Computed values

[r²SCAN+rVV10] FeTl3 in P42/mnm: atomic volume = 24.3 Å³ per atom
[MS2] Ga3Ru2Y in P6/mmm: atomic volume = 16.7 Å³ per atom
[HSE06+D3(BJ)] HfPt2S10Ta2 in C2/m, (100) biaxial strain, ε = -0.75%: atomic volume = 18.6 Å³ per atom
[OFR2] AuBiIn2Sn in P3m1: atomic volume = 26.7 Å³ per atom
[DFT-PBEsol] Ge3C4 in R3m: atomic volume = 11.5 Å³ per atom
[optB88-vdW] PdPtTiZn in I-4m2: atomic volume = 15.0 Å³ per atom
[DFT-PBEsol] Ag2Al4CuIr in P3m1, +0.8% uniaxial deformation along [11-20]: atomic volume = 15.6 Å³ per atom
[DFT (LDA)] orthorhombic LaO4Ta: atomic volume = 13.2 Å³ per atom; vs experimental value: volume = 13.63 Å³/atom (diffraction)
[PET-OMAD-S (machine-learned potential)] Mg6O7Zn in I4/mmm: atomic volume = 9.4 Å³ per atom
[PET-MAD-S 1.6+D3(BJ) (machine-learned potential)] In5N2P3 in R3m: atomic volume = 21.0 Å³ per atom
[DFT-PBEsol] HfNbTa in I4mm: atomic volume = 18.9 Å³ per atom
[DFT-PBEsol] Al2O5SrZn in C2: atomic volume = 12.1 Å³ per atom
[optB88-vdW] Cu3SbTe4 in I-42m: atomic volume = 28.7 Å³ per atom
[DFT-PBEsol] AgCl6Cs2Ir in Fm-3m: atomic volume = 25.4 Å³ per atom
[PET-OMat-S (machine-learned potential)] AlO4V in F-43m: atomic volume = 21.8 Å³ per atom
[DFT-r2SCAN] AlGa5N2Sb4 in P3m1: atomic volume = 22.9 Å³ per atom
[PET-OMat-S (machine-learned potential)] LaYGa2Si2 in P-3m1: atomic volume = 21.4 Å³ per atom
[PET-OMAD-S (machine-learned potential)] GaNaS4Sn in I-4: atomic volume = 25.7 Å³ per atom
[DFT-HSE06] ordered Sn0.5Si0.5O2 in C2221: atomic volume = 17.5 Å³ per atom
[DFT-PBEsol] OScSe2Y in P4/nmm: atomic volume = 20.0 Å³ per atom
[PET-OMat-S (machine-learned potential)] B2CuIr2Sc in Cmmm: atomic volume = 12.5 Å³ per atom
[r²SCAN+D3(BJ)] ordered Si0.5Ge0.5S2 in P21: atomic volume = 23.6 Å³ per atom
[LAK] Se2SnTa in P-6m2: atomic volume = 25.1 Å³ per atom
[DFT (LDA)] Pb3SnS4 in R-3m, +2.4% biaxial strain in the (0001) plane: atomic volume = 24.7 Å³ per atom